Calculated properties

| crystal | symmetry | system | method | remark | result | experiment |
|---|---|---|---|---|---|---|
| Y2SSe2 | Immm, No. 71 | (100) biaxial strain, ε = -1.5% | DFT-PBEsol | - | V/N 26 Å³ per atom | - |
| RbHS | Cmcm | - | DFT-r2SCAN | - | a 4.962 angstrom; lattice constant b 7.206 angstrom; lattice parameter c 8.718 angstrom; crystal density 2.526 g/cm³; mean nearest-neighbour (NN) spacing 2.005 angstrom; smallest first-neighbour distance of sulfur 1.347 angstrom | - |
| MoW3 | Immm | +1% biaxial strain in the (010) plane | DFT-r2SCAN | - | N(E) within ~0.2 eV of E_F 0.439 states/eV per atom; ⟨v_F⟩ 7.528 10⁵ m/s; energy relative to the unstrained structure 5.312 meV/atom; mean in-plane stress (negative in compression) 5.191 GPa | - |
| ZnCsAs | P4/nmm, No. 129 | - | DFT-PBEsol | without LO-TO splitting | highest phonon wavenumber at q = 0 (without LO–TO splitting) 201 1/cm | - |
| Al2PtRu | P4/mmm, No. 123 | - | optB88-vdW | - | frequency of the lowest Γ-point optical mode (negative values denote imaginary frequencies) 118.0 1/cm | - |
| AlGeTe2 | R-3m, No. 166 | - | DFT-r2SCAN | - | heat of formation -0.1 eV per atom | - |
| SrTiO3 | R-3 | +3% biaxial strain in the (10-10) plane, other dimensions held | DFT-HSE06 | - | calculated lowest direct bandgap 5.278 eV | unstrained SrTiO3 (cubic perovskite, Pm-3m): smallest direct gap = 3.77 eV (single crystal, 300 K, spectroscopic ellipsometry) |
| In3CuBa | I-4m2, No. 119 | - | DFT-HSE06 | - | V/N 27 Å³ per atom | - |
| Ir4TiSc3 | P4/mmm, No. 123 | - | MACE-MPA-0 (machine-learned potential) | doubtful: it relaxed to a cell whose proportions differ from the given one's by over 8% | frequency of the lowest Γ-point optical mode (negative values denote imaginary frequencies) 58.23 1/cm | - |
| CoNiO2 | R-3m, No. 166 | - | DFT (LDA) | - | frequency of the lowest Γ-point optical mode (negative values denote imaginary frequencies) 182.5 1/cm | - |
| NaCs2P | P63/mmc, No. 194 | - | GW (G₀W₀@PBE) | - | calculated band gap 0.9 eV | - |
| Pb2HfGeO8 | Cmm2, No. 35 | - | PET-OMat-S (machine-learned potential) | - | arithmetic mean of the Voigt and Reuss shear moduli 70.65 GPa; VRH Young's modulus 184.1 GPa; ν_H 0.303; speed of sound (longitudinal, polycrystalline) 5.410 km/s; transverse elastic wave velocity in the polycrystal 2.877 km/s; Debye temperature from elastic constants 408.4 K | - |
| GaIn5P2Sb4 | Cm, No. 8 | - | DFT-r2SCAN | - | heat of formation -0.2 eV per atom | - |
| AlTa8 | I4/mmm, No. 139 | (001) biaxial strain, ε = -0.5% | DFT-HSE06 | - | N(E) within ~0.2 eV of E_F 0.712 states/eV per atom; energy relative to the unstrained structure 0.621 meV/atom; mean in-plane stress (negative in compression) -1.214 GPa | - |
| RbBe2F5 | C2 | +1.5% shear strain between [010] and [100] | DFT-r2SCAN | without LO-TO splitting | highest phonon wavenumber at q = 0 (without LO–TO splitting) 970 1/cm | - |
| AlIn2YN4 | Pm, No. 6 | - | SevenNet-l3i5 (machine-learned potential) | - | arithmetic mean of the Voigt and Reuss shear moduli 49.01 GPa; VRH Young's modulus 131.1 GPa; ν_H 0.338; speed of sound (longitudinal, polycrystalline) 6.003 km/s; transverse elastic wave velocity in the polycrystal 2.971 km/s; Debye temperature from elastic constants 402.5 K | - |
| InB3As4 | P-4m2, No. 115 | - | HISS | - | calculated lowest direct bandgap 0.955 eV | - |
| B3N2As | P3m1 | at 2 GPa | LAK | - | V/N 8 Å³ per atom | - |
| Ga6N5As | P31m, No. 157 | - | N12 | - | V/N 13 Å³ per atom | - |
| Ti2NbIr9 | P-3m1 | - | PET-OMAD-S (machine-learned potential) | - | incompressibility 295 GPa | - |
| NbHf2C2N | I4mm, No. 107 | in the unit cell of Hf2ZrC2N | EV93 | - | ρ_0 × λ (∥ c) 17.98 10⁻¹⁶ Ω m² | - |
| InTa3 | P4/mmm, No. 123 | - | HSE12s | - | V/N 19 Å³ per atom | - |
| ordered LuTa0.5Nb0.5Se4 | C2, No. 5 | - | rev-vdW-DF2 | doubtful: it includes the strain energy of another functional's geometry | heat of formation -1.0 eV per atom | - |
| ordered Rb0.5K0.5AuC2 | P-4m2, No. 115 | - | HSEsol | - | calculated band gap 2.9 eV | - |